2-MnP4 (P-1), on the r2SCAN structure; r2SCAN0; calculated direct band gap: 2.59 eV; vs measured: MnP4 (monoclinic 8-layer (8L), C2/c): band gap 0.28 eV (single crystal, thermal gap, twice the resistivity activation energy, resistivity vs temperature)
wurtzite cadmium sulphide, cell and ions relaxed in r2SCAN+rVV10; r2SCAN with spin-orbit coupling, by independent particles and with the shift to HSE06's gap; high-frequency relative permittivity: 5.19; vs measured: electronic permittivity 5.31 (wurtzite)
orthorhombic beryllium silicon nitride (Pna2_1, No. 33); revPBE+D3; calculated E_gap: 5.2 eV
thorium oxyselenide (P4/nmm, No. 129); DFT-HSE06; calculated direct band gap: 1.55 eV; vs measured: band gap 1.65 eV (single crystal, single-crystal optical absorption)